Calculated properties

We ran r2SCAN on orthorhombic Be2TaN3 (Cmc21) and found that its calculated direct band gap is 2.66 eV.
When tetragonal BaTa16Re6Sb4 (P4/mmm) is calculated with r2SCAN+rVV10, the average volume per atom is 19.5 Å³ per atom.
We ran r2SCANh on rhombohedral Ca2SnSb(SO4)6 (R3) (no spin) and found that its calculated direct band gap is 2.70 eV and its crystallographic density Dx is 2.95 g/cm³.
When orthorhombic ThTc4Ge2 (Pnnm) is calculated with RPBE (remark: −1.26 eV on another face), the RPBE adsorption energy of N is -0.99 eV.
When cubic Mn2Ti7N9 (Fm-3m) is calculated with r2SCAN, the bulk modulus B is 252 GPa.
We ran r2SCAN on Zr2CTe2 (P-3m1) and found that its crystallographic density Dx is 6.55 g/cm³, its E_coh is 5.61 eV per atom and its density of states at the Fermi level is 0.651 per eV per atom.
When the trigonal ScMg2Rh3 (10-12) surface (P-3m1) is calculated with r2SCAN, the work function φ is 4.14 eV.
We ran PBEsol on orthorhombic TlPdO2 (Imma) and found that its G is 27 GPa and its elastic modulus is 74 GPa.
When BaSrSc6Ti2Os6Sb2 (Pmm2) is calculated with r2SCAN, the formation energy from the elements is -0.71 eV per atom.
We ran r2SCAN+U on the monoclinic Na2FeAlO4 (101) surface (Pc) (remark: may be polar) and found that its γ_surf is 1.26 J m-2.
When the monoclinic Nd5CSe4 (010) surface (C2/m) is calculated with r2SCAN, the work function φ is 2.73 eV.
Measurements on ZrGa3 (I4/mmm) find a volume of 17.21 Å³/atom (diffraction). We ran r2SCAN on tetragonal ZrGa3 (I4/mmm) and found that its average volume per atom is 17.2 Å³ per atom.
We ran r2SCAN on rhombohedral KSc3O4 (R-3m) and found that its average volume per atom is 12.3 Å³ per atom.
When trigonal BaMg2N2 (P-3m1) is calculated with r2SCAN, the crystallographic density Dx is 4.52 g/cm³, the energy above the lowest-energy combination of other phases is 79 meV atom⁻¹ and the E_coh is 3.75 eV per atom.
When VW (Fd-3m) is calculated with r2SCAN, the bulk modulus B is 255 GPa.
We ran r2SCAN on the triclinic Ag2BiBr2F3 (013) surface (P-1) (remark: perhaps lowered by a distortion) and found that its γ_surf is 0.19 J m-2.
We ran r2SCAN on cubic Hg2Mn2O7 (Fd-3m) and found that its magnetization M is 0.36 μ_B/atom.
We ran PBEsol on the tetragonal AgBi2O6 (210) surface (P42/mnm) and found that its γ_surf is 0.76 J m-2.
When the trigonal CoPt2 (0001) surface (P-3m1) is calculated with r2SCAN, the work function φ is 4.97 eV.
When the monoclinic PbLa2Bi9O2Se7 (001) surface (Cm) is calculated with r2SCAN, the r2SCAN-calculated energy of nondissociative adsorption of H2O is -0.84 eV.
When orthorhombic Pt3BiSb2 (Cmcm) is calculated with PBEsol, the formation energy from the elements is -0.37 eV per atom.
We ran r2SCAN+rVV10 on monoclinic ScInHfSe4 (P21/m) and found that its average volume per atom is 25.6 Å³ per atom.
We ran r2SCAN+rVV10 on the (102) surface of AgGaTe2 (I-42d) and found that its γ_surf is 0.43 J m-2.
We ran r2SCAN+rVV10 on trigonal Bi3Zr2Te4 (P-3) and found that its formation energy from the elements is -0.65 eV per atom.